| Crystal | Symmetry | System | Theory | Remark | Result | measured |
|---|---|---|---|---|---|---|
| ZnPt₂Nb | #123 | - | DFT-r2SCAN | - | compression modulus 217 GPa | - |
| (001) NbMg₂N₃ surface | #63 | - | r2SCAN+rVV10 | - | ionization energy 5.0 eV | - |
| Al₃CuSc₃Ge₂ | #189 | - | r2SCAN+rVV10 | - | elongation of the Wulff polyhedron 1.16; degree of flatness of the equilibrium particle shape 1; largest {hkl} Wulff area fraction 53 %; area-averaged γ of the equilibrium crystal shape (ECS) 1.476 J m⁻²; ΔE_f (5 nm particle) -0.499 eV atom⁻¹; Wulff shape sphericity Ψ 0.95 | - |
| CsCl-type AlOs | - | - | derived from VASP (r2SCAN), and from the RPA on the lowest face (on RPBE's orbitals, with r2SCAN's relaxation) | - | shear modulus × atomic spacing / surface energy (RPA) 11.29 | - |
| stibiopalladinite (Pd₅Sb₂) | - | nonmagnetic calculation | DFT-r2SCAN | - | average volume per atom 18 Å³/atom | Pd5Sb2 (P63cm): volume = 16.54 Å³/atom (diffraction) |
| (114) Lu₃Ge₄ surface | #63 | - | DFT-r2SCAN | - | electron work function 3.8 eV | - |
| CdHgSeS | #160 | - | DFT-HSE06 | - | calculated band gap 0.7 eV | - |
| A15 PdTi₃ | - | - | DFT-r2SCAN | - | ΔH_f -0.3 eV atom⁻¹ | - |
| beta-TaON | P21/c | - | DFT-PBEsol | - | total magnetic moment per atom 0.0 Bohr magnetons per atom | - |
| Zr₂Te₃ | #148 | - | DFT-r2SCAN | - | total magnetic moment per atom 0.0 Bohr magnetons per atom | - |
| HgCu₂GeTeS₃ | #8 | - | DFT-HSE06 | - | calculated band gap 0.8 eV | - |
| AgMg2InTe4 | I-42m | - | the study of doping limits (r2SCAN, against HSE06's band edges) | - | n-type Fermi-level pinning position below the conduction band edge 0.44 eV; E_pin(p-type) − E_VBM 0.58 eV; doping limit (lesser of n-type and p-type) 0.44 eV | - |
| ScPt2Si | Cmcm | (130) surface | r2SCAN+rVV10 | - | electron work function 4.5 eV | - |
| zinc-blende gallium phosphide | #216 | - | DFT-HSE06 | - | calculated E_g (direct) 2.86 eV; calculated E_gap with SO coupling 2.22 eV | smallest direct gap = 2.9 eV (0 K), band gap = 2.26 eV (zinc blende, indirect) |
| stannite InZn₂CuSe₄ | - | - | DFT-r2SCAN | - | high-frequency dielectric constant ε_∞ (r2SCAN) 8.03 | - |
| (213̄0) 8H-silicon carbide surface | #186 | - | DFT-r2SCAN | - | surface energy σ 3.4 J m⁻² | SiC (hexagonal, P63mc): mean surface energy = 3 J/m² |
| GeSi₂Se₆ | #15 | - | DFT-r2SCAN | - | high-frequency dielectric constant ε_∞ (r2SCAN) 6.73 | - |
| Ba2InI | Cmcm | - | r2SCAN+rVV10 | - | ΔH_f -1.1 eV atom⁻¹ | - |
| fluorite-type Sn₂Pt | - | v_Sn⁰, under tin-rich conditions | DFT-r2SCAN | - | ΔE_f 0.3 eV | - |
| Ga₂SrB₂O₇ | #63 | - | DFT-r2SCAN | - | elongation of the Wulff polyhedron 1.171; degree of flatness of the equilibrium particle shape 1.03; largest {hkl} Wulff area fraction 36 %; area-averaged γ of the equilibrium crystal shape (ECS) 1.07 J m⁻²; ΔE_f (5 nm particle) -2.470 eV atom⁻¹; Wulff shape sphericity Ψ 0.93 | - |
| PaCsO₃ | #221 | - | DFT-HSE06 | - | calculated band gap 4.8 eV | - |
| sodium iron double tungstate (NaFeW₂O₈) | #13 | - | r2SCAN+U | - | calculated band gap 2.7 eV | band gap = 2.3 eV (powder, optical) |
| MoTaO₄ | #65 | - | r2SCAN+U | - | calculated E_g (direct) 1.47 eV | - |
| NdLiS₂ | #14 | - | DFT-HSE06 | 4f levels left out | calculated band gap 2.5 eV | - |
| (202̄1) RhNiMg₄ surface | #180 | nonmagnetic calculation | r2SCAN+rVV10 | - | surface energy σ 1.4 J m⁻² | - |
| γ-Sr₂GeSe₄ | - | - | an optimally tuned hybrid (PBE-based) | - | SR exact-exchange weight from optimal tuning 35.3 %; quadratic spread of the Wannier function used to tune the functional 2.41 Å² | - |
| CdZnC₂O₆ | #148 | - | DFT-r2SCAN | - | calculated band gap 4.0 eV | - |
| NaMg₂Si₃O₉H | #2 | - | DFT-r2SCAN | - | volumetric mass density 3.04 g cm⁻³; energy above the lowest-energy combination of other phases 14 meV atom⁻¹; crystal binding energy relative to isolated atoms 5.68 eV atom⁻¹ | - |
| In2Ge2O7 | Fd-3m | - | DFT-r2SCAN | - | total magnetic moment per atom 0.0 Bohr magnetons per atom | - |
| ZnBe3O4 | I-42m | interstitial Na | DFT-r2SCAN | - | net cell magnetic moment change ΔM for one added Na atom 0.00 μ_B | - |
| (103) Sn₂CdAs₂ surface | #141 | - | r2SCAN+rVV10 | - | electron work function 4.4 eV | - |
| Ruddlesden-Popper strontium orthotitanate | #139 | - | r2SCAN+rVV10 | - | average volume per atom 13 Å³/atom | volume = 13.58 Å³/atom (diffraction) |